Simulation summary

At the r2SCAN meta-GGA level, Al2CoPd6 [Fmmm, #69] ((001) plane strained biaxially by +2%) (remark: doubtful: the cells may be in different spin or electronic states, so their differences needn't come from the stated change) shows an electronic density of states near the Fermi level (within about 0.2 eV) of 0.428 states/eV per atom, a spin polarization P close to the Fermi level of -30.81 % and a max. atomic spin moment ms of 2.012 Bohr magnetons.
At the DFT-LDA level, C10H4N4S4 [P21/c, #14] (remark: doubtful) shows a hole effective mass (harmonic mean over directions) of 0.978 m0.
At the r2SCAN+D3(BJ) level, C20H14N2S6 [P21/c, #14] (under an applied pressure of 4.5 GPa) shows a lowest zone-center optical phonon frequency (negative if imaginary) of 45.59 1/cm.
According to r2SCAN meta-GGA, Pb2CdSnS4 [R-3m] has a C13 of 47.94 GPa, a C33 of 93.60 GPa, a C44 of 33.56 GPa, a ν_VRH of 0.315, a longitudinal sound velocity vl (polycrystalline) of 3.880 km/s and a vt (polycrystal) of 2.015 km/s.
At the PET-MAD-S 1.6 (machine-learned potential) level, In5RhSc [P4/mmm, #123] (remark: without LO-TO splitting) shows a maximum zone-center phonon frequency (no LO-TO splitting) of 192 1/cm.
At the SevenNet-0 (machine-learned potential) level, LaMn3O4 [Pm-3n] shows a V/N of 13.7 Å3/atom.
According to HSE06 hybrid DFT, Pd5Co3 [P4/mmm, #123] ((001) plane strained biaxially by +1.5%) has a net magnetic moment μ of 1.02 μB/atom.
Experimentally, In6S7 (P21/m) has a volume of 22.86 Å³/atom (diffraction). At the r2SCAN meta-GGA level, In6S7 [P21/m, #11] shows a V/N of 23.4 Å3/atom.
According to HSE06+D3(BJ), V2Se5 [Pmmn, #59] has a calculated direct gap Eg,dir of 1.097 eV.
According to r2SCAN meta-GGA, SnCuCs2TeSe3 [Cm, #8] has a V/N of 34.2 Å3/atom.
According to r2SCAN meta-GGA, GaB2As3 [P63mc, #186] has a V/N of 16.5 Å3/atom.
According to GGA-PBEsol, RbTe [Pbam, #55] (uniaxially strained by +2.4% along [100], zero transverse strain) has a calculated direct gap Eg,dir of 0.922 eV.
According to r2SCAN meta-GGA, V2MgO5 [Cmcm, #63] (+1.12% shear deformation between [001] and [100]) has a max. atomic spin moment ms of 1.024 Bohr magnetons, an energy difference ΔE with respect to the unstrained lattice of 0.454 meV per atom and a shear stress component of 0.984 GPa.
According to LAK, Pb3S2Te [C2/c, #15] (remark: doubtful: it includes the strain energy of another functional's geometry) has a ΔEf of -0.61 eV/atom.
Measurements on unstrained AgAlO2 (Pna21) find a volume of 12.73 Å³/atom (diffraction). According to GGA-PBEsol, AgAlO2 [Pna21] (-0.5% biaxial strain in the (001) plane) has a V/N of 12.5 Å3/atom.
Experiment gives GaSb (F-43m) a shear modulus of 34 GPa (polycrystal, 298 K). Experiment gives GaSb (sphalerite, F-43m) a Young's modulus of 76 GPa. According to GGA-PBEsol, NaCl-type GaSb has an electronic density of states near the Fermi level (within about 0.2 eV) of 0.552 states/eV per atom, a mean carrier speed at the Fermi energy of 11.70 10⁵ m/s, a G_VRH of 20.98 GPa, a Hill-averaged Young's modulus of 56.86 GPa, a C11 of 139.9 GPa and a C12 of 28.15 GPa.
According to GGA-PBEsol, Al11Cr4 [P-1, #2] has a V/N of 14.4 Å3/atom.
At the PET-OMat-S (machine-learned potential) level, AlPdMg2 [P63/mmc, #194] shows a V/N of 18.3 Å3/atom.
According to HSE06 hybrid DFT, C15 HfNi2 [Fd-3m] has an electronic density of states near the Fermi level (within about 0.2 eV) of 0.356 states/eV per atom, a G_VRH of 83.96 GPa, a Hill-averaged Young's modulus of 219.1 GPa, a C11 of 292.5 GPa, a C12 of 134.7 GPa and a C44 of 87.51 GPa.
At the GGA-PBEsol level, Al2CuPt3 [P3m1, #156] shows a bulk modulus B0 of 190 GPa.
At the GGA-PBEsol level, β-Ge3N4 [P63/m] (+1% biaxial strain in the (11-20) plane) shows an electron effective mass of 0.24 m0.
At the MACE-MPA-0 (machine-learned potential) level, CdCuGe2P3As [P1] shows a bulk modulus B0 of 64 GPa.
At the GGA-PBEsol level, Sn2CaS3 [P-3m1, #164] shows a V/N of 23.7 Å3/atom.
At the GAM level, GaCu2AuS4 [C2, #5] (remark: doubtful: it includes the strain energy of another functional's geometry) shows a total energy with respect to the I-42m-ordered phase of -0.055 meV per atom.
At the GGA-PBEsol level, Ag3PSe4 [Pmn21, #31] ((100) plane strained biaxially by +1.6%) shows a hole effective mass (harmonic mean over directions) of 0.765 m0, an energy difference ΔE with respect to the unstrained lattice of 2.934 meV per atom and a ⟨σ∥⟩ (tension positive) of 1.279 GPa.
According to r2SCAN+D3(BJ), C6I2N4Se2 [P21/c, #14] (under an applied pressure of 6 GPa) has an electronic density of states near the Fermi level (within about 0.4 eV) of 0.154 states/eV per atom.
According to PET-OMat-S (machine-learned potential), Al3InN2P2 [P3m1, #156] has a V/N of 16.3 Å3/atom.
According to TASK, Hf2ScLiO6 [R3, #146] has an electron effective mass of 1.90 m0.
According to r2SCAN meta-GGA, MnCo3Pt2Ni2 [P-4m2] (at 8 GPa) has a unit cell dimension a of 3.634 Å, a unit-cell edge length c of 7.230 Å, a mass density of 12.86 g/cm3, an average nearest-neighbor distance of 2.528 Å, a min. Co–1NN distance of 2.504 Å and a longest Co–neighbour distance in the first coordination sphere of 2.622 Å.
At the HSE06 hybrid DFT level, CdBeGe2As4 [I-42m, #121] shows a calculated direct gap Eg,dir of 0.317 eV.
At the GGA-PBEsol level, WZnN2 [P63/mmc, #194] shows a bulk modulus B0 of 286 GPa.
At the BEEF-vdW level, Ag6Si [P4/mmm] shows a ΔEf of 0.13 eV/atom.